crystal	space group	measured	theory	volume [Å^3/atom]
orthorhombic LaGaO3	Pnma	volume 11.74 Å³/atom (diffraction)	r²SCAN	11.9
B2 IrLu	-	volume 18.46 Å³/atom (diffraction)	SCAN	18.2
monoclinic Cu2GeS3	-	-	BEEF-vdW	19.4
thio-LISICON GeLi4S4	-	volume 18.59 Å³/atom (diffraction)	HSEsol	18.1
CaC2-type C2La	-	volume 16.95 Å³/atom (diffraction)	PET-OMATPES (a learned potential that was trained on r²SCAN), at its own relaxed structure and not DFT's	17.1
Mo2S3	P21/m	volume 16.48 Å³/atom (diffraction)	optB88-vdW	16.8
xenotime O4PTm	-	volume 11.62 Å³/atom (diffraction)	AM05	11.5
La5Si3	#140	volume 28.05 Å³/atom (diffraction)	PET-OMATPES (a learned potential that was trained on r²SCAN), at its own relaxed structure and not DFT's	28.4